First-principles data

Ag3AuS2 in R32
functional: vdW-DF3-opt2
harmonic average of the effective mass of holes over crystal directions: 0.849 mₑ

tetragonal Al2N4SnZn in No. 121
functional: PET-MAD-S 1.6 (machine-learned potential)
compression modulus: 177 GPa

Ti2WNbC4 in P4mm
functional: HISS
calculated bandgap energy: 0.00 eV

triclinic AsGa2InNP in No. 1
functional: PET-MAD-S 1.6 (machine-learned potential)
G_VRH: 48.91 GPa
polycrystalline Young's modulus (Hill): 123.6 GPa
maximum phonon frequency at Γ (simulation cell): 554.9 cm-1
mixing energy relative to Ga3NPAs and In3NPAs in the Cm structure: 42.99 meV/atom
Hill-averaged Poisson ratio: 0.264
Vickers hardness (empirical model): 7.386 GPa

monoclinic AsGa6P3Sb2 in No. 8
functional: r2SCAN+rVV10
harmonic average of the effective mass of holes over crystal directions: 0.185 mₑ
mixing energy relative to Ga2PAs and Ga2PSb in the Cm structure: 3.352 meV/atom

tetragonal Au4ScZn3 in No. 123
functional: r2SCAN
volume: 16.6 A^3/atom

trigonal Pt2S2Te4Zr in No. 156, biaxially strained by +0.75% in the (0001) plane
functional: r2SCAN+rVV10
lowest Γ-point phonon frequency excluding acoustic modes (imaginary reported as negative): 24.78 cm-1

cubic copper aluminate (CuAl2O4) in No. 227
functional: SOGGA
enthalpy of formation: -2.28 eV/atom
experiment: formation enthalpy = -1824 kJ/mol, or -2.701 eV/atom (powder, DSC of the reaction with CO)